compound; symmetry; system; theory; remark; result; lab value
KTlIn2C2 (potassium thallium indium carbide); P-6m2, #187; -; PET-MAD-S 1.6 (machine-learned potential); -; "arithmetic mean of the Voigt and Reuss shear moduli 26.42 GPa; modulus of elasticity (Hill average) 67.16 GPa; c11 125.1 GPa; c12 49.33 GPa; c13 16.14 GPa; c33 63.76 GPa"; -
Mo3S4Se2; -; two-dimensional (2D) nanosheet, isotropic in-plane strain of -0.5%; HSE06@PBE; doubtful; CBM depth below vacuum 3.75 eV; -
hexagonal CdSe; -; -; GGA-PBEsol; -; average volume per atom 28.2 Å³/atom; volume 28.05 Å³/atom (diffraction)
ordered InP0.75As0.25; P-4m2, #115; -; GGA-PBEsol; -; average volume per atom 26.0 Å³/atom; -
Y4Sc2AlInN8; Pm, #6; -; r²SCAN; doubtful: it includes the strain energy of another functional's geometry; ΔHf -1.63 eV atom⁻¹; -
rocksalt AlN; -; -; GGA-PBE; -; average volume per atom 8.4 Å³/atom; AlN (P63mc): volume 10.43 Å³/atom (diffraction)
NaLiMg2F6 (sodium lithium magnesium fluoride); Amm2, #38; pressure: 5 GPa; GGA-PBEsol; -; effective mass of electrons 0.57 m₀; -
ordered AlAs0.75P0.25; P-43m, #215; -; GGA-PBE; -; bulk modulus K 71 GPa; -
Au2Ni3Sn2; C2/m; -1.5% uniaxial strain along [001]; GGA-PBE; -; "density of electronic states g(E) within roughly 0.2 eV on either side of the Fermi level 0.689 states/eV per atom; total energy per atom referenced to zero strain 1.271 meV atom⁻¹; uniaxial stress (+ tensile, − compressive) -1.404 GPa"; -
HfZr2TiN4 (hafnium zirconium titanium nitride); P2/m, #10; -; r²SCAN; -; density of electronic states g(E) within roughly 0.2 eV on either side of the Fermi level 0.379 states/eV per atom; -
ScGaIn2N4 (scandium gallium indium nitride); P-42m, #111; -; GGA-PBEsol; -; ε(0) 12.5; -
Cu3TeS3Cl; R3m, #160; ε_biax = +1% in the (0001) plane; B3PW91; -; calculated band gap 1.82 eV; -
Ta3Te4 (tantalum telluride); C2/m, #12; -; PET-OMat-S (machine-learned potential); -; ΔHf -0.21 eV atom⁻¹; -
MnZn3 intermetallic; Pm-3m, #221; -; PET-OMat-S (machine-learned potential); not the ground state; average volume per atom 12.9 Å³/atom; volume 14.38 Å³/atom (diffraction)
Ga2AlN3 (gallium aluminum nitride); R3, #146; ε_biax = +1.2% in the (0001) plane; GGA-PBE; -; "lowest optical phonon frequency at Γ (imaginary shown as negative) 153.5 cm⁻¹; ε∞ (isotropic average) 5.510"; -
B20 NiSi; P2_13, #198; +2% [001] uniaxial strain, lateral dimensions fixed; PET-OMat-S (machine-learned potential); -; "total energy per atom referenced to zero strain 3.063 meV atom⁻¹; uniaxial stress (+ tensile, − compressive) 4.083 GPa"; -
Cs2Ca2Cl5Br; Cmmm, #65; -; rev-vdW-DF2; without LO-TO splitting; maximum zone-center phonon frequency (no LO-TO splitting) 267 cm⁻¹; -
ordered In0.5Al0.5P; P-4m2, #115; ε_biax = +0.8% in the (001) plane; r²SCAN; -; lowest optical phonon frequency at Γ (imaginary shown as negative) 108.8 cm⁻¹; -
K2PdF4 (potassium palladium fluoride); I4/mmm, #139; fixed K2NiF4 cell; LDA; -; density of electronic states g(E) within roughly 0.2 eV on either side of the Fermi level 0.272 states/eV per atom; -
K5Sr2Sb3 (potassium strontium antimonide); I4/mmm, #139; -; PBE+D3(BJ); doubtful; harmonic mean of the directional hole effective masses 0.496 m₀; -
PtCuAl4 intermetallic; P4/mmm, #123; -; GGA-PBEsol; -; ΔHf -0.33 eV atom⁻¹; -
La2ScAlO6; I4/m; +1% biaxial strain in the (100) plane; GGA-PBEsol; -; effective mass of electrons 0.68 m₀; -
Mn2ZrTiO6 (manganese zirconium titanium oxide); R3, #146; +1.5% [1-100] uniaxial strain, lateral dimensions fixed; rigid-ion Morse (force field); -; "total energy per atom referenced to zero strain 2.290 meV atom⁻¹; uniaxial stress (+ tensile, − compressive) 4.073 GPa"; -
MgPbO2 (magnesium lead oxide); -; two-dimensional (2D) nanosheet, isotropic in-plane strain of +1.5%; GGA-PBEsol; -; "total energy per atom referenced to zero strain 4.389 meV atom⁻¹; average in-plane stress (tensile positive) 1.288 N/m"; -
ordered Cd0.8Hg0.2S; P3m1, #156; -; GGA-PBEsol; -; ΔHf -0.53 eV atom⁻¹; -
RuIn3 intermetallic; P4_2/mnm, #136; [001] axis strained uniaxially by +1.5%; HSE06@PBE; -; calculated minimum direct band gap 1.115 eV; -
KYS2; R-3m; -1.5% uniaxial strain along [1-100]; GGA-PBE; -; average volume per atom 26.0 Å³/atom; unstrained KYS2 (R-3m): volume 25.54 Å³/atom (293 K, diffraction)
CaFeAlO4 (calcium iron aluminum oxide); Ccc2, #37; -; PBE+U; -; largest local magnetic moment (spin contribution) 4.220 μB; -
Sn2GeSiO8; Pm, #6; -; r2SCAN+rVV10; -; calculated minimum direct band gap 1.801 eV; -
ScB5N6; P3m1, #156; -; PBE+D3(BJ); -; "density ρ 2.410 g cm⁻³; mean nearest-neighbor separation 1.552 Å; a-axis length 2.567 Å; lattice parameter c 22.10 Å; avg. NN distance at the Sc site (3 neighbors) 1.904 Å"; -
Fe3Co2Ni intermetallic; P4/mmm, #123; sheared by +3.6% between the [100] and [001] axes; r²SCAN; -; magnetic moment 2.23 μB/atom; -
ordered W0.5Mo0.5S2; -; two-dimensional (2D) nanosheet, uniaxially strained in-plane by +2%, normal to a shortest lattice vector; GGA-PBEsol; -; CBM depth below vacuum 4.16 eV; -